Computed values

## In₃GaSe₃S (R3m, No. 160), +1.5% shear deformation between [11̄00] and [0001]
rVV10 results
remark: doubtful: the gap is so narrow that the bands may be crossed or inverted
calculated E_g: 0.03 eV

## Ga₃BN₂P₂ (P4̄m2, No. 115)
HISS results
calculated E_g: 1.52 eV

## In4Al2PSb5 (P3m1)
mBEEF results
calculated E_g: 0.00 eV

## RhAg₄ (I4/m, No. 87), ε_[001] = -1.2%, uniaxial
r2SCAN results
calculated E_g: 0.00 eV

## Cs₂La₂ZnCdS₆ (Amm2, No. 38)
r²SCAN+D4 results
calculated E_g: 3.13 eV

## TiNb₃C₂ (P3m1, No. 156)
HSE06 results
calculated E_g: 0.00 eV

## ordered PbS₀.₅Se₀.₅ (C2/m, No. 12)
HSE12s results
calculated E_g: 0.72 eV
experiment: PbS0.5Se0.5 (alloy, Fm-3m): band gap 0.33 eV (300 K)

## Cd2AlNO2 (Cmc21)
HSE06 results
calculated E_g: 1.95 eV

## AgNbO3 (R-3c)
LDA results
calculated E_g: 1.07 eV
experiment: AgNbO3 (phase not stated): band gap 2.7 eV

## ZnSe (Fm-3m), +3% biaxial strain in the (001) plane, other dimensions held
HSE03 results
calculated E_g: 0.00 eV
experiment: unstrained ZnSe (cubic, F-43m): band gap 2.67 eV (300 K)

## Cs₃AgMoWO₈ (P3m1, No. 156)
AM05 results
calculated E_g: 3.58 eV

## Au2SbAsS4 (P1), -3% biaxial strain in the (010) plane, other dimensions held
PBEsol results
calculated E_g: 0.62 eV